Simulation summary

Ru₂GeSi [Fm3̄m] by r2SCAN meta-GGA → atomic volume 13.0 Å³/atom
indium sulfide bromide (InSBr) [P2₁/m] by r2SCAN+rVV10 → atomic volume 26.3 Å³/atom
CsPd₂P₂ [I4/mmm] by r2SCAN+rVV10 → atomic volume 23.6 Å³/atom
DyNiOsSi₂ [I4̄m2] by r2SCAN meta-GGA → atomic volume 15.6 Å³/atom
CaRu₂Be₃ [P6/mmm] by r2SCAN meta-GGA → atomic volume 13.5 Å³/atom
lutetium oxyfluoride (LuOF) [R3̄m] by r2SCAN+D4 → atomic volume 13.7 Å³/atom
wurtzite aluminum antimonide [P6₃mc] by r2SCAN meta-GGA → atomic volume 29.4 Å³/atom; vs expt.: AlSb (F-43m): volume = 28.86 Å³/atom (diffraction)
Sc5Sn4O8F7 [C2/m] by r2SCAN+rVV10 → atomic volume 16.3 Å³/atom